First-principles data

With rVV10, we obtain for C8H4N2S2 in P2_1/c, #14 (at 4 gigapascals) (remark: without LO-TO splitting) an ω_max(Γ) of 3164 cm^-1.

Calculations on Pd6Cd2B in Fm-3m, #225 with DFT-PBEsol (remark: without LO-TO splitting) yield an ω_max(Γ) of 568 cm^-1.

With r²SCAN+D3(BJ), we obtain for C7H10O5 in P1, #1 (remark: without LO-TO splitting) an ω_max(Γ) of 3259 cm^-1.

Calculations on PtV3N in Pm-3m, #221 with DFT-PBEsol (remark: without LO-TO splitting) yield an ω_max(Γ) of 727 cm^-1.

Calculations on MnTe2 in Pnnm with PET-OMat-S (machine-learned potential) (remark: without LO-TO splitting) yield an ω_max(Γ) of 265 cm^-1. In experiments on MnTe2 (Pa-3), the highest zone-centre phonon is 183 cm⁻¹ (single crystal, polarised Raman scattering).

With PET-OMAD-S (machine-learned potential), we obtain for Al5Rh4Ti in P4/mmm, #123 (remark: without LO-TO splitting) an ω_max(Γ) of 385 cm^-1.

With rev-vdW-DF2, we obtain for Cl in Cmce, #64 (remark: without LO-TO splitting) an ω_max(Γ) of 455 cm^-1. Measurements on it find a highest zone-centre phonon of 539 cm⁻¹ (Raman spectroscopy).

Calculations on C6H4Br2O2Se in Pc, #7 (at 1 gigapascals) with CHGNet 0.3.0+D3(BJ) (machine-learned potential) (remark: without LO-TO splitting) yield an ω_max(Γ) of 3006 cm^-1.

With PET-OMat-S (machine-learned potential), we obtain for MnFe2Pt2Co5 in P4mm (remark: without LO-TO splitting) an ω_max(Γ) of 283 cm^-1.

With PET-OMat-S (machine-learned potential), we obtain for Mo4Ta3 in R3m, #160 (remark: without LO-TO splitting) an ω_max(Γ) of 228 cm^-1.

With MACE-MPA-0 (machine-learned potential), we obtain for InCr4BaO7 in F-43m, #216 (remark: without LO-TO splitting) an ω_max(Γ) of 509 cm^-1.

Calculations on Hg4BeSe3S2 in Imm2, #44 with DFT-PBEsol (remark: without LO-TO splitting) yield an ω_max(Γ) of 454 cm^-1.

Calculations on urea (CH4N2O) (at 6 gigapascals) with rVV10 (remark: without LO-TO splitting) yield an ω_max(Γ) of 3477 cm^-1. Experimentally, CH4N2O (P-421m) has a highest zone-centre phonon of 3453 cm⁻¹ (film, FTIR transmission).

With PET-OMat-S (machine-learned potential), we obtain for MnLiRb2H6 in P-3m1, #164 (remark: without LO-TO splitting) an ω_max(Γ) of 1544 cm^-1.

With PET-OMat-S (machine-learned potential), we obtain for In2Au4SbP in I4/mmm (remark: without LO-TO splitting) an ω_max(Γ) of 234 cm^-1.

With PET-OMat-S (machine-learned potential), we obtain for Co2Ni2Mo3Ta in Fmm2, #42 (remark: without LO-TO splitting) an ω_max(Γ) of 253 cm^-1.